{"formula": "ZrMn2Zn3", "sg": "P4/mmm", "case": "-3% biaxial strain in the (001) plane", "xc": "DFT (PBEsol)", "volume [Å3/atom]": 14}
{"formula": "Mg4La2PtAg", "sg": "Amm2", "xc": "r2SCAN meta-GGA", "Debye temperature derived from elastic moduli [K]": 244.3}
{"formula": "Cr3Ni", "sg": "Pm-3n", "xc": "DFT (PBEsol)", "Poisson's ratio (Voigt–Reuss–Hill average)": 0.309, "longitudinal sound velocity vl (polycrystalline) [km s⁻¹]": 7.258, "polycrystalline shear wave velocity [km s⁻¹]": 3.817, "Debye temperature derived from elastic moduli [K]": 572.5}
{"formula": "Rh3Te2", "sg": "R32", "xc": "DFT-LDA", "theoretical bandgap energy [eV]": 0.0}
{"formula": "CaPdPtGe2", "sg": "I-4m2", "xc": "r2SCAN meta-GGA", "volume [Å3/atom]": 19}
{"formula": "ordered Mg0.25Cd0.75S0.5Se0.5", "sg": "R-3m", "xc": "DFT-LDA", "average DOS within approximately ±0.2 eV of the Fermi level [states/eV per atom]": 0.103}
{"formula": "FeMn2Ni", "sg": "P2/m", "xc": "AM05", "remark": "doubtful", "net magnetic moment μ [μ_B/atom]": 0.3}
{"formula": "Cs3H2F", "sg": "Immm", "xc": "r2SCAN+D3(BJ)", "volume [Å3/atom]": 30}
{"formula": "WSeTe", "sg": "P-1", "case": "C2/m order", "xc": "r2SCAN+D3(BJ)", "average DOS within approximately ±0.4 eV of the Fermi level [states/eV per atom]": 0.237}
{"formula": "In5AlP4Sb2", "sg": "P3m1", "case": "on the lattice of In5AlAs4Sb2", "xc": "PET-OMAD-S (machine-learned potential)", "elastic modulus C44 [GPa]": 22.05, "Poisson's ratio (Voigt–Reuss–Hill average)": 0.250, "longitudinal sound velocity vl (polycrystalline) [km s⁻¹]": 3.950, "polycrystalline shear wave velocity [km s⁻¹]": 2.281, "Debye temperature derived from elastic moduli [K]": 244.4}
{"formula": "LuScGe2O7", "sg": "C2", "xc": "MACE-MPA-0+D3(BJ) (machine-learned potential)", "remark": "without LO-TO splitting", "highest optical phonon frequency at Γ [cm⁻¹]": 884}
{"formula": "Ti4GaC2O", "sg": "P-6m2", "xc": "RPA@r2SCAN", "ΔEf [eV per atom]": -1.3}
{"formula": "zirconium monogermanide", "sg": "P6_3/mmc", "xc": "optB88-vdW", "ΔEf [eV per atom]": -0.6}
{"formula": "Ag3Bi2", "sg": "C2/m", "case": "on the lattice of Ag3In2", "xc": "vdW-DF3-opt2", "theoretical bandgap energy [eV]": 0.0}
{"formula": "KInS", "sg": "Cmcm", "xc": "DFT (PBEsol)", "density ρ [g/cm³]": 3.670, "nearest-neighbor distance averaged over all atoms [Å]": 2.799, "length of lattice vector a [Å]": 3.804, "unit-cell parameter b [Å]": 17.16, "length of lattice vector c [Å]": 5.158, "average distance from the S site to its 2 nearest neighbors [Å]": 2.608}
{"formula": "RbBrI6", "sg": "R-3m", "xc": "DFT-LDA", "ΔEf [eV per atom]": -0.8}
{"formula": "tin(IV) selenide", "sg": "Fd-3m", "xc": "DFT (PBEsol)", "volume [Å3/atom]": 26, "measured": "SnSe2 (P-3m1): volume 25.64 Å³/atom (diffraction)"}
{"formula": "MnFeCo3Ni3", "sg": "P4mm", "case": "+2.4% biaxial strain in the (001) plane", "xc": "DFT (PBEsol)", "net magnetic moment μ [μ_B/atom]": 1.4}
{"formula": "ScZr4TiGe4", "sg": "P4/m", "case": "on the lattice of ScZr4TiSi4", "xc": "DFT (PBEsol)", "bulk modulus B [GPa]": 152}
{"formula": "Sc2IrAgAl4", "sg": "Amm2", "case": "-1.5% biaxial strain in the (010) plane, other dimensions held", "xc": "TM", "theoretical bandgap energy [eV]": 0.0}
{"formula": "K2MgIBr3", "sg": "Immm", "case": "at 1.5 GPa", "xc": "r2SCAN meta-GGA", "volume [Å3/atom]": 33}
{"formula": "MgPb2S2Se", "sg": "I4mm", "xc": "vdW-DF3-opt2", "volume [Å3/atom]": 25}
{"formula": "PbIn2SnO6", "sg": "R-3", "xc": "DFT-LDA", "conduction-band effective mass [m_e]": 0.27}
{"formula": "Cd3N2", "sg": "R-3c", "xc": "DFT (PBEsol)", "ΔEf [eV per atom]": 0.5, "measured": "Cd3N2 (Ia-3): formation enthalpy 39.8 kcal/mol, or 0.345 eV/atom (298 K)"}